Calculated properties

DFT-HSE06 predicts that Cs6CuAgO2 (P-6m2) (-0.5% biaxial strain in the (0001) plane) (remark: doubtful: the differences between the cells may be largely numerical noise or rounding) has a computed direct band gap of 2.319 eV.

DFT-r2SCAN gives magnesium zinc oxide (MgZn2O3) (P63mc) (pressure: 12 GPa) a computed direct band gap of 2.027 eV. As measured, MgZn2O3 (alloy, P63mc) has a band gap of 3.99 eV (film, optical transmission).

DFT-r2SCAN predicts that TeMoO6 (P4/mmm) (at 10 GPa) has a computed direct band gap of 2.053 eV.

PBE0@PBE predicts that Al3As2Sb (P3m1) (-0.75% uniaxial strain along [1-100]) has a computed direct band gap of 1.686 eV.

HSE06@PBE gives BCT-ZnO ([001] axis strained uniaxially by +2%) a computed direct band gap of 2.522 eV. In the lab, unstrained ZnO (wurtzite, P63mc) shows a band gap of 3.37 eV (bulk).

HSEsol predicts that tetragonal perovskite BaTiO3 has a computed direct band gap of 3.622 eV. Measurements on BaTiO3 (P4mm) find a smallest direct gap of 3.05 eV (298 K, optical absorption).

DFT-PBEsol gives a sheet of SnSb2Te4 (+1.5% uniaxial strain in its plane, at right angles to a shortest lattice vector) a computed direct band gap of 0.737 eV.

DFT-PBE gives ordered Ga1.5Al1.5AsN2 (Cm) a computed direct band gap of 1.988 eV.

DFT-HSE06 predicts that ordered InSe0.75S0.25 (P3m1) has a computed direct band gap of 1.229 eV.

HSE06@PBE gives ordered Ga0.5Al0.5N (P3m1) (+2% strain along the [0001] axis, no transverse cell relaxation) a computed direct band gap of 3.825 eV.

DFT-PBE predicts that Ge1 S2 (I-42d) ([110] axis strained uniaxially by +2%) has a computed direct band gap of 2.588 eV.

DFT-PBE gives As1 Ga2 In1 P2 (Imm2) ([100] axis strained uniaxially by +1.2%) a computed direct band gap of 0.810 eV.

DFT (LDA) predicts that a two-dimensional structure of molybdenum selenide (MoSe2) (uniaxial strain of +2.4% in the sheet plane, transverse to the shortest primitive vector) has a computed direct band gap of 1.540 eV.

HSEsol predicts that pyrochlore Yb2Ti2O7 (+1.5% equibiaxial strain in (001)) (remark: 4f levels left out) has a computed direct band gap of 3.979 eV.

GW (G₀W₀@PBE) predicts that lanthanum scandium oxide (LaScO3) (P3m1) has a computed direct band gap of 5.458 eV. Measurements on LaScO3 (Pnma) find a band gap of 6.0 eV (onset of optical conductivity).

HSE06@PBE predicts that SnSiO4 (C2) (-3% biaxial strain in the (100) plane) has a computed direct band gap of 4.685 eV.

MS2 predicts that ordered Cd0.5Zn0.5Te (P-4m2) (+1.6% strain along the [001] axis, no transverse cell relaxation) has a computed direct band gap of 1.113 eV.

HSE06@PBE predicts that ordered Cd0.5Zn0.5Ga2O4 (F-43m) (-2.4% equibiaxial strain in (110)) has a computed direct band gap of 3.629 eV.

DFT-r2SCAN predicts that ordered LiZnAs0.25P0.75 (P-43m) has a computed direct band gap of 1.336 eV.

DFT-PBEsol predicts that strontium tin titanium oxide (Sr3SnTi2O9) (P4/mmm) has a computed direct band gap of 2.217 eV.

HSEsol gives PbSeO3 (P21/m) a computed direct band gap of 3.959 eV. In experiments on PbSeO3 (P21/m), the band gap is 3.17 eV.

HSE06@PBE predicts that Li16Nb2N8O (R-3) has a computed direct band gap of 4.681 eV.

HSE06@PBE predicts that indium aluminum phosphide (In5AlP6) (P-4m2) (pressure: 3 GPa) has a computed direct band gap of 1.929 eV.

DFT-PBE predicts that ordered Si0.5Ge0.5 (Cm) (pressure: 1.5 GPa) has a computed direct band gap of 0.986 eV.